LuPO4 (I41/a) was studied in r²SCAN, where its E_f equals -3.18 eV/atom. In experiments on LuPO4 (I41/amd), the formation enthalpy is -1956 kJ/mol (powder, 298.15 K, oxide-melt solution calorimetry).
Within r²SCAN, ordered SrMnSb0.5As1.5 (Imm2) is found to have an E_f of -0.92 eV/atom.
half-Heusler TiCoAs was studied in r²SCAN, where its E_f equals -0.86 eV/atom.
Rb4ZrS4 (P-421c) was studied in GGA-PBE, where its E_f equals -1.37 eV/atom.
LaAuCdAs2 (P2/m) was studied in r2SCAN+rVV10, where its E_f equals -0.81 eV/atom.
Within GGA-PBE, Na3CrO7 (Cmm2) is found to have an E_f of -1.37 eV/atom.
Within GGA-PBE, Na2PtH6 (Fm-3m) is found to have an E_f of -0.36 eV/atom.
Nb2AsTe2 (R-3m) was studied in r2SCAN+rVV10, where its E_f equals -0.63 eV/atom.
Within r²SCAN, ThFeNi2Pt2 (Amm2) is found to have an E_f of -0.59 eV/atom.
Within r²SCAN, Rh2MnGe (I4/mmm) is found to have an E_f of -0.55 eV/atom.
Within r²SCAN, LiCaPaF8 (I-4) is found to have an E_f of -3.95 eV/atom.
NiFe3V2O8 (C2/m) was studied in r²SCAN, where its E_f equals -1.95 eV/atom.
PdCl3 (P21/c) was studied in r2SCAN+rVV10, where its E_f equals -0.61 eV/atom.
Rb2K2PdH4 (I4/mmm) was studied in r2SCAN+rVV10, where its E_f equals -0.29 eV/atom.
MgBe5N4 (P21/m) was studied in GGA-PBE, where its E_f equals -0.97 eV/atom.
Within r²SCAN, LiAsSe2 (R-3) is found to have an E_f of -0.63 eV/atom.